compound	space group	system	functional	theoretical E_gap [eV]	observed
Nb2O5	P2/m	-3% uniaxial strain along [010], other dimensions held	DFT-PBE	1.77	unstrained Nb2O5 (monoclinic, P2/m): band gap = 3.1 eV (powder, diffuse reflectance spectroscopy)
CaMg2As2	P-3m1	+0.8% biaxial strain in the (0001) plane	GW (G0W0 from PBE)	1.95	-
PdNi	P-3m1, #164	-1% (0001) biaxial strain	DFT-PBEsol	0.00	-
ordered Hf0.8Zr0.2O2	C2/m, #12	under 10 GPa	DFT-PBEsol	3.69	-